Calculated properties

We ran HSE06 hybrid DFT on cubic Cd6ZrO8 in Fm-3m and found that its calculated smallest direct gap is 1.581 eV and its hole mass (harmonic mean over directions) is 0.804 m_e.

When orthorhombic BeZnS2 in Pmc21 is calculated with DD-r2SCANH, the calculated smallest direct gap is 5.077 eV.

When Al4CO4 in Cmc21 (+2% uniaxial strain along [010]) is calculated with PBEsol+D3(BJ), the calculated smallest direct gap is 3.914 eV.

When rhombohedral Al7P3AsSb3 in R3m is calculated with r2SCAN meta-GGA, the calculated smallest direct gap is 0.863 eV.

We ran HSE06 hybrid DFT on orthorhombic LaNbO4 in Cmc21 and found that its calculated smallest direct gap is 4.797 eV. In the lab, LaNbO4 (monoclinic fergusonite, C2/c) shows a band gap of 4.35 eV (powder, UV-vis diffuse reflectance).

We ran HISS on Al7P3As4 in R3m and found that its calculated smallest direct gap is 3.271 eV.

When monoclinic GaTaO4 in C2/m is calculated with AK13, the calculated smallest direct gap is 5.007 eV.

We ran HSEsol on orthorhombic In2AlSb3 in Cmc21 and found that its calculated smallest direct gap is 0.803 eV.

When Ge7Si in Cm (+4.5% shear strain between [100] and [010]) is calculated with HISS+SOC, the calculated smallest direct gap is 1.029 eV, the energy relative to the unstrained cell is 7.501 meV/atom and the shear stress is 2.418 GPa.

When Sr2Pb4Te5S in C2/m is calculated with DD-RSH-CAM, the calculated smallest direct gap is 1.743 eV.

When K2TlPBr6 in R-3 is calculated with HSE06 hybrid DFT, the calculated smallest direct gap is 1.972 eV.

We ran HSE06 hybrid DFT on orthorhombic Na2AuAs in Cmcm and found that its calculated smallest direct gap is 0.799 eV.